Computed values

FeSi2 in P4/mmm, +2% uniaxial strain along [001] by DFT-LDA => volume 12.1 Å³ per atom [measured: unstrained FeSi2 (P4/mmm): volume 12.47 Å³/atom (diffraction)]